First-principles data

GaAl2B3N6 (Cm), uniaxial [010] strain of +1.5% by PBE0@PBE → calculated bandgap 3.78 eV
Ga2S3 (R-3c) by PBE → calculated bandgap 0.51 eV; vs experimental value: Ga2S3 (α, monoclinic, Cc): optical gap = 3.44 eV
NiCr3C4 (Pmmm) by PBEsol → calculated bandgap 0.00 eV
NaLaTi2O6 (Pmm2), at 7.5 GPa by r2SCAN → calculated bandgap 2.58 eV
Cs2AgCoF6 (Fm-3m) by TPSS → calculated bandgap 0.00 eV
Ga2O3 (R3m), cell parameters taken from Al2O3 by GLLB-SC → calculated bandgap 5.15 eV; vs experimental value: unstrained Ga2O3 (monoclinic beta, C2/m): band gap = 4.56 eV (ceramic, UV-vis absorption)
Ti2CN (P4/mmm), uniaxial [100] strain of +1.6% by PBE → calculated bandgap 0.00 eV
2H-MoTe2 (P6_3/mmc) by HSE06@PBE → calculated bandgap 1.09 eV; vs experimental value: band gap = 1.0 eV (2H, bulk, indirect)
Zn2FeSi (Fm-3m), at 12 GPa by LDA → calculated bandgap 0.00 eV
fcc Ba by LAK → calculated bandgap 0.00 eV; vs experimental value: Ba (bcc, Im-3m): band gap = 0 eV (a metal, no gap)
Ge6SSe2Te3 (C2) by PBE → calculated bandgap 0.27 eV
TaNb3As2Bi2 (Pmm2), uniaxial [001] strain of +4.5% by PBE → calculated bandgap 0.00 eV
beta-GaS by HSE06@PBE → calculated bandgap 2.25 eV; vs experimental value: band gap = 2.5 eV
c-Zr3N4 (I-43d) by HSE06@PBE → calculated bandgap 1.90 eV; vs experimental value: band gap = 1.6 eV (cubic Th3P4 type, direct; spectroscopy combined with theory, soft X-ray spectroscopy)
LiAg3 (P6_3/mmc) by PBE+D3(BJ)-ATM → calculated bandgap 0.00 eV
InGaAl2Sb4 (P-4m2) by GW (G0W0@PBE) → calculated bandgap 0.84 eV
Ti4CrC5 (R-3m) by LDA → calculated bandgap 0.00 eV
Al4Te2SeS (P3m1), cell parameters taken from Ga4Te2SeS by HSE06@PBE → calculated bandgap 1.34 eV
MgMo4Al (C2/m), under biaxial strain of +1.2% in the (001) plane by PBE+SOC → calculated bandgap 0.00 eV
Pb3Zr2O7 (I4/mmm) by HSE06 → calculated bandgap 3.05 eV
zinc-blende ZnSe (F-43m) by HSE06 → calculated bandgap 2.10 eV; vs experimental value: band gap = 2.8 eV (0 K)
NbTe4 (P4/mcc) by HSEsol → calculated bandgap 0.00 eV; vs experimental value: band gap = 0 eV (metallic, no gap)
Ni3Cu3Al2 (P-4m2), under biaxial strain of -0.5% in the (110) plane by PBE → calculated bandgap 0.00 eV
Au4N3F3 (C2) by r2SCAN (remark: doubtful: the gap is so narrow that the bands may be crossed or inverted) → calculated bandgap 0.14 eV
Pt2AuAg (P2/m), +1.8% shear strain between [010] and [001] by PBEsol → calculated bandgap 0.00 eV
Sr2HfMnO6 (P4/mmm) by RPBE (remark: not the ground state) → calculated bandgap 0.00 eV
HfF2Br2 (Cmmm) by PBE+D3(BJ) → calculated bandgap 2.42 eV
MgZnO2 (Pm), +1% biaxial strain in the (010) plane by vdW-DF-cx → calculated bandgap 1.72 eV; vs experimental value: MgZnO2 (alloy, P63mc): band gap = 4.5 eV (film)
Mo2WO9 (P-3m1), at 5 GPa by PBEsol (remark: doubtful: the gap is so narrow that the bands may be crossed or inverted) → calculated bandgap 0.11 eV
NaLiAsPN4 (I-4), uniaxial [001] strain of -1.5% by HSE06@PBE → calculated bandgap 5.48 eV
Al2PAs (R3m), -3% uniaxial strain along [0001] by r2SCAN → calculated bandgap 1.60 eV
AlCu (R-3m), uniaxial [0001] strain of -1.2% by PW91 → calculated bandgap 0.00 eV; vs experimental value: unstrained AlCu (C2/m): band gap = 0 eV (metallic, no gap)